When Ga2AsTe (P-3m1, No. 164) is calculated with r²SCAN+rVV10, the shear modulus is 24 GPa and the tensile modulus is 59 GPa.
When Ti2O2Te (P42/nmc, No. 137) is calculated with r²SCAN+U, the K0 is 117 GPa.
We ran r²SCAN, from the optical spectrum on AlReO4 (Cmmm) and found that its Drude plasma frequency is 1.05 eV.
Measurements on BiCdO2I (alloy, I4/mmm) find a band gap of 2.52 eV (nanostructure, optical absorption edge). We ran HSE06+D3 on BiCdO2I (Pnma, No. 62) and found that its calculated VBM–CBM gap is 2.9 eV.